Within MS2, BiPbSe2F (space group P4/nmm) (on the lattice of BaBiSe2F) is found to have a conduction-band effective mass of 0.17 mₑ.
Within DFT-PBEsol, Y3As2 (space group R-3m) is found to have a lowest optical phonon frequency at Γ (imaginary shown as negative) of 79.10 cm^-1.
NbRu2Co (space group Pmm2) was studied in DFT-HSE06, where its calculated band-gap energy equals 0.00 eV.
AlB6As7 (space group R3) was studied in DFT-r2SCAN, where its conduction-band effective mass equals 0.31 mₑ.
Ga6PdBa (space group P4/mmm) was studied in optB88-vdW (remark: doubtful: it includes the strain energy of another functional's geometry), where its formation energy per atom equals -0.47 eV atom⁻¹.
ZrFe4Hf (space group F-43m) was studied in DFT-PBEsol, where its C44 equals 94.50 GPa, its largest single-site spin moment (m_max) equals 1.746 μB, its polycrystalline Poisson's ratio ν (Hill average) equals 0.306, its polycrystalline longitudinal elastic wave velocity vl equals 5.357 km s⁻¹, its speed of sound (shear waves, polycrystal) equals 2.833 km s⁻¹ and its Debye temperature from elastic constants equals 394.0 K.
CrNb3C3 (space group R3m) (+1.5% biaxial strain in the (0001) plane, other dimensions held) was studied in DFT-r2SCAN, where its N(E) within ~0.2 eV of EF equals 0.310 states/eV per atom, its energy relative to the unstrained structure equals 10.63 meV per atom and its direction-averaged in-plane stress σip (positive for tension) equals 9.621 GPa.
MnCoPt2Ni2 (space group P2/m) was studied in BLYP, where its magnetic moment per atom equals 1.10 Bohr magnetons per atom.
Within rev-vdW-DF2, O (space group I4/mmm) (at 4 GPa, started as I4/mmm) is found to have a N(E) within ~0.2 eV of EF of 0.380 states/eV per atom and a mean magnitude of the group velocity on the Fermi surface of 5.657 10⁵ m/s.
Within DFT-PBEsol, WCs2I6 (space group Fm-3m) (remark: without LO-TO splitting) is found to have a top zone-centre optical mode of 164 cm^-1.
Within EV93, ZnBa4O5 (space group I4) is found to have a hole effective mass mh* harmonically averaged over directions of 1.629 mₑ.
Al3CoPtRu (space group P4mm) was studied in WC, where its magnetic moment per atom equals 0.04 Bohr magnetons per atom.
ZrPbO3 (space group Amm2) (+4.5% shear strain between [100] and [010]) was studied in QSGW, where its calculated band-gap energy equals 4.31 eV.
ZrCuAl (space group Imma) was studied in EAM (force field), where its Hill shear modulus equals 33.23 GPa, its VRH-averaged elastic modulus E equals 90.31 GPa, its polycrystalline Poisson's ratio ν (Hill average) equals 0.359, its polycrystalline longitudinal elastic wave velocity vl equals 4.964 km s⁻¹, its speed of sound (shear waves, polycrystal) equals 2.329 km s⁻¹ and its Debye temperature from elastic constants equals 307.1 K.
C12H36Br2P4Tc (space group I-42m) (at 1 GPa) was studied in DFT-HSE06, where its largest single-site spin moment (m_max) equals 0.861 μB.
Within MS1, Ga3Al2P4As (space group R3m) (+0.5% biaxial strain in the (0001) plane) is found to have a conduction-band effective mass of 0.37 mₑ.
Mn8O (space group Fm-3m) was studied in vdW-DF-cx (remark: doubtful), where its calculated band-gap energy equals 0.00 eV.
Within DFT-HSE06, NbZrN2 (space group P-6m2) (on the lattice of HfZrN2) (remark: doubtful) is found to have a mean magnitude of the group velocity on the Fermi surface of 4.588 10⁵ m/s.
Within DFT (LDA), Tl2SnCl6 (space group Fm-3m) (+0.75% biaxial strain in the (001) plane) is found to have a volume of 25.0 Å^3/atom. Experiment gives unstrained Tl2SnCl6 (Fm-3m) a volume of 27.53 Å³/atom (diffraction).
Within rev-vdW-DF2, Pb2NbS5Se (space group P3m1) is found to have a volume of 22.9 Å^3/atom.
Within SOGGA, Pd8Fe (space group I4/mmm) is found to have a N(E) within ~0.2 eV of EF of 1.018 states/eV per atom, a spin polarization near EF of -20.65 % and a largest single-site spin moment (m_max) of 3.288 μB.
Within DFT-r2SCAN, Fe6ZnGe (space group P4/mmm) is found to have a formation energy per atom of -0.05 eV atom⁻¹.
MgCo2Si (space group Fm-3m) was studied in SevenNet-0 (machine-learned potential), where its formation energy per atom equals -0.33 eV atom⁻¹.
Ta5BSn3 (space group P63/mcm) was studied in DFT-PBEsol, where its N(E) within ~0.4 eV of EF equals 0.525 states/eV per atom.
Sc4AsSe3 (space group I4/mmm) was studied in AM05, where its volume equals 19.8 Å^3/atom.
Cu2NiEu (space group R3m) was studied in PET-OMat-S (machine-learned potential), where its compression modulus equals 64 GPa.
Within DFT-PBEsol, IrCa6O (space group P-31m) is found to have a formation energy per atom of -0.68 eV atom⁻¹.
Within MGGAC, CuMg4O5 (space group Immm) (remark: doubtful: the average over energy may be far from the value at the Fermi level itself, and can even change the other way) is found to have a N(E) within ~0.2 eV of EF of 0.267 states/eV per atom.
Within vdW-DF-cx, Ca2RuRhO6 (space group C2/m) is found to have a formation energy per atom of -2.05 eV atom⁻¹.
Within DFT-r2SCAN, AlCd4Hf5 (space group P4/mmm) (+1.5% biaxial strain in the (001) plane) is found to have a N(E) within ~0.2 eV of EF of 0.847 states/eV per atom and a direction-averaged in-plane stress σip (positive for tension) of 1.389 GPa.
IrSc3O6 (space group R-3) (-0.5% biaxial strain in the (0001) plane) was studied in DFT-HSE06, where its calculated minimum direct band gap equals 3.875 eV.
Within DFT-PBEsol, NbHf3C2N2 (space group R3m) is found to have a formation energy per atom of -1.34 eV atom⁻¹.